C10H8I2N2Pd (C2/c): theory against experiment

### Volume
| source | value | notes |
|---|---|---|
| lab | 13.17 Å³/atom | 293 K, diffraction |
| r²SCAN+rVV10 | 12.55 Å³/atom | calculated |
| rVV10 | 12.74 Å³/atom | calculated |